First-principles data

Formula; Space group; Case; lab value; Functional; Result
Pt₆ZnSb; P4/mmm; (001)-plane biaxial strain: -1.2%; -; r²SCAN; "electronic density of states near the Fermi level (within about 0.2 eV) 0.502 states/eV per atom; ΔE vs. the undeformed cell 3.840 meV atom⁻¹; mean in-plane stress (negative in compression) -3.394 GPa"
MoCo₃Si₄; R3; (0001)-plane biaxial strain: -0.5%; -; PBEsol; "electronic density of states near the Fermi level (within about 0.2 eV) 0.743 states/eV per atom; ΔE vs. the undeformed cell 0.626 meV atom⁻¹; mean in-plane stress (negative in compression) -1.683 GPa"
VNi₃Se₄; P-42m; +2% (001) biaxial strain, out-of-plane dimension fixed; -; r²SCAN; "electronic density of states near the Fermi level (within about 0.2 eV) 1.033 states/eV per atom; ΔE vs. the undeformed cell 4.433 meV atom⁻¹; mean in-plane stress (negative in compression) 1.785 GPa"
IrNi₅; P-62m; (0001)-plane biaxial strain: -0.75%; -; rMS-RPBEl; "electronic density of states near the Fermi level (within about 0.2 eV) 1.290 states/eV per atom; spin polarization P close to the Fermi level -51.42 %; maximum local spin moment 0.783 μB"
IrGa; Pnma; -; -; HSE06; electronic density of states near the Fermi level (within about 0.2 eV) 0.320 states/eV per atom
MoN; Pnma; -2.4% [001] uniaxial strain; -; HSE06; electronic density of states near the Fermi level (within about 0.2 eV) 0.256 states/eV per atom
PdPtNi₄B₂; Amm2; -; -; PBEsol; electronic density of states near the Fermi level (within about 0.2 eV) 0.667 states/eV per atom
La₂Au₃Al₄Ge; P-4m2; -; -; r²SCAN-L; electronic density of states near the Fermi level (within about 0.2 eV) 0.389 states/eV per atom
ordered NaSi₀.₇₅Ge₀.₂₅; Pmm2; +1% (010) biaxial strain, out-of-plane dimension fixed; -; r²SCAN-L; electronic density of states near the Fermi level (within about 0.2 eV) 0.279 states/eV per atom
LaIrIn2; Cmcm; -; -; HISS; electronic density of states near the Fermi level (within about 0.2 eV) 0.487 states/eV per atom
C15 NpOs₂; -; -; ordered moment = 0.4 μB (polycrystal, for Np, Mössbauer hyperfine field); PBEsol; "electronic density of states near the Fermi level (within about 0.2 eV) 1.500 states/eV per atom; G_VRH 47.39 GPa; Young's modulus (Voigt–Reuss–Hill average) 133.7 GPa; maximum local spin moment 2.913 μB; νH 0.411; longitudinal sound speed in the polycrystalline material 3.968 km/s"
Ta₈In; I4/mmm; -; -; OFR2; electronic density of states near the Fermi level (within about 0.2 eV) 0.969 states/eV per atom